DFT results

lanthanum tritelluride, neutral tellurium vacancy defect (6-fold site) in a sheet, supercell size: 32 atoms, chemical potential limit: Te-rich by PBE (remark: doubtful) → E_form 0.75 eV
BiSb₃SeTe₅ (space group Cm), neutral selenium on the tellurium site (site 2 of 5), 30 atoms per supercell, pure elements as reference by LDA (remark: doubtful: it includes the strain energy of another functional's geometry) → E_form -0.15 eV
wurtzite indium nitride(11-20) surface, d_slab = 7.2 Å by r2SCAN → CBM depth below vacuum 4.81 eV [experiment: InN (P63mc): electron affinity = 5.8 eV]
ordered Ga₀.₅Al₀.₅P (space group R3m), substitutional tin impurity at the phosphorus site (next to 3 Al and 1 Ga), biaxial ε∥ = +4.5% in (0001) ({111} in cubic indices), 1/14 substitution by SevenNet-l3i5 (machine-learned potential) → substitution energy E_sub 1.58 eV
ordered HfSTe₀.₇₅Se₀.₂₅ (space group Cm) by PBE+D3(BJ) → density 7.062 g/cm^3, ⟨dNN⟩ 2.620 angstrom, lattice parameter a 12.84 angstrom, b 7.445 angstrom, unit-cell parameter c 8.770 angstrom, conventional unit-cell parameter β 133.0 °
Pb₆S₅Se(100) surface (space group C2/m), d_slab = 12.6 Å by PET-OMat-S (machine-learned potential) → γ_surf 0.29 J/m²
IrNi₂Au(110) surface (space group Pmmm), d_slab = 8.7 Å by PBE → γ_surf 1.54 J/m²
Ti₂CrN₃(110) surface (space group I4/mmm), d_slab = 6.3 Å by PBE → density of states N(E) averaged over approximately EF ± 0.2 eV 0.286 states/eV per atom, near-EF spin polarization -4.80 %, largest local spin magnetic moment μ_spin 2.425 μB
VMn₇C₂ (space group P4/mmm) by MACE-MPA-0 (machine-learned potential) → ΔEf -0.06 eV per atom
cadmium tin phosphide (space group R3m), substitutional bismuth impurity at the tin site, on 1 of 7 sublattice sites by PBE → substitution energy E_sub 0.81 eV
Sn₃SSe₃Te₂, substitutional arsenic impurity at the selenium site (site 3 of 3) in a sheet, As doping level: 11.1% by LDA (remark: doubtful: the k-mesh, or the interpolation on it, may be too coarse) → WF 5.54 eV
In₂Al₅AsSb₃P₃ (space group Cm) by r2SCAN → excess enthalpy over a mechanical mixture of P1 In₂Al₅AsSb₆ and P1 In₂Al₅AsP₆ 37.41 meV/atom
InGaAlP₃ (space group Cm) by PBEsol → ΔEf -0.38 eV per atom
ordered SnS₁.₅Se₀.₅ (space group Cm), 2D slab, number of layers: 2 by PBEsol+D3(BJ) (remark: doubtful) → ionization potential 6.15 eV
PdSn₄ (space group Ccce) by PBEsol → ΔEf -0.30 eV per atom [experiment: formation enthalpy = -135 kJ/mol]
SiO2, (110) film, about 12 Å thick by LDA → CBM depth below vacuum 4.38 eV
ordered Cd₀.₅Zn₀.₅O(010) surface (space group Pmc2₁), d_slab = 18.2 Å by HSE06@PBE → CBM depth below vacuum 5.42 eV
high-pressure rhombohedral KO₃Cl(11-20) surface, d_slab = 14.3 Å by r²SCAN+D3(BJ) → ionization potential 6.69 eV
hexagonal zinc telluride(11-20) surface (space group P6₃mc), d_slab = 4.4 Å by WC → computed bandgap 2.69 eV [experiment: ZnTe (P63mc): optical gap = 3.13 eV (nanostructure, 1.5 nm, (11-20) face, UV-Vis absorption)]
Zn₂CdS₃(100) surface (space group Cmc2₁), d_slab = 5.9 Å by r2SCAN → ionization potential 6.66 eV
Nb₂AlC MAX phase(11-20) surface (space group P6₃/mmc), d_slab = 6.2 Å by PBEsol → γ_surf 2.88 J/m²
Mg2ZnCdCl8 (space group P-1) by LDA → me* 0.37 m_e
MgHf₂O₅(001) surface (space group Cmcm), d_slab = 15.5 Å by PBEsol → ionization potential 5.44 eV
MoSeTe (space group P-3m1), sheet, 1 layer by PBE+D3(BJ) (remark: doubtful) → ionization potential 5.46 eV